DFT results

1. ordered NbHfS3.5Te0.5 in Pm, monoclinic: HSE06+D3(BJ) atomic volume 20.5 Å³/atom
2. O'3-NaNiO2, -1.5% biaxial strain in the (001) plane: DFT-r2SCAN atomic volume 9.5 Å³/atom [observed: unstrained NaNiO2 (C2/m): volume = 9.98 Å³/atom (diffraction)]
3. Ta3Ti2W3 in Immm, orthorhombic: DFT-PBEsol atomic volume 16.5 Å³/atom
4. BaNiCl6 in R-3m, rhombohedral: DFT-PBEsol atomic volume 23.3 Å³/atom